Crystal	Symmetry	Method	Result	measured
Ag2CdSnSe2S2	C2	r²SCAN	volumetric mass density 5.30 g/cc; energy above the convex hull of competing phases 4 meV per atom; cohesive energy Ec 3.06 eV per atom	-
NiZnAl4	I41/amd	r²SCAN	formation energy from the elements -0.3 eV per atom	-
Ba2NH	R-3m	r2SCANh	volume per atom 24 Å³ per atom	volume 23.97 Å³/atom (293 K, diffraction)
CoIn	P6/mmm	r²SCAN	theoretical bandgap 0.0 eV	-